rev-vdW-DF2 run on orthorhombic InB3N2P2 in Pmm2, orthorhombic, -1.5% equibiaxial strain in (010) finished: volume = 13.7 Å³ per atom
PET-OMat-S+D3(BJ) (machine-learned potential) run on trigonal ZnHg2Cd3Te6 in P3m1, trigonal, +1.6% equibiaxial strain in (0001) finished: volume = 34.4 Å³ per atom
EAM (force field) run on trigonal Al3Pt2 in P-3m1, trigonal, under uniaxial strain of +2% in the [11-20] direction (remark: doubtful: it relaxed to a cell whose proportions differ from the given one's by over 8%) finished: volume = 16.4 Å³ per atom
SevenNet-l3i5 (machine-learned potential) run on monoclinic V3Ca2O8 in C2/m, monoclinic, -0.75% equibiaxial strain in (001) finished: volume = 12.4 Å³ per atom
DFT-LDA run on tetragonal GeSe2 in I-42d, tetragonal, at 6 GPa finished: volume = 21.6 Å³ per atom
HSEsol run on tetragonal LiAg2SbTe4 in I-42m, tetragonal finished: volume = 32.1 Å³ per atom
r2SCAN meta-GGA run on Mn2SiGe in P21, -1.6% biaxial strain in the (001) plane (remark: doubtful) finished: volume = 12.4 Å³ per atom
MACE-MPA-0 (machine-learned potential) run on monoclinic Rh3AgNi in Cm, monoclinic finished: volume = 14.3 Å³ per atom
HSE06 hybrid DFT run on tetragonal Ni2PtCoSi4 in I4mm, tetragonal, -2.4% equibiaxial strain in (001) finished: volume = 11.6 Å³ per atom
DFT (PBEsol) run on orthorhombic CdCu2GeSe2Te2 in Fmm2, orthorhombic finished: volume = 25.2 Å³ per atom
DFT (PBEsol) run on rhombohedral ZnCd3S4 in R-3m, rhombohedral finished: volume = 18.7 Å³ per atom
DFT (PBEsol) run on tetragonal MgCa2Si2O7 in P-42_1m, tetragonal finished: volume = 12.7 Å³ per atom; vs measured: volume 12.93 Å³/atom (diffraction)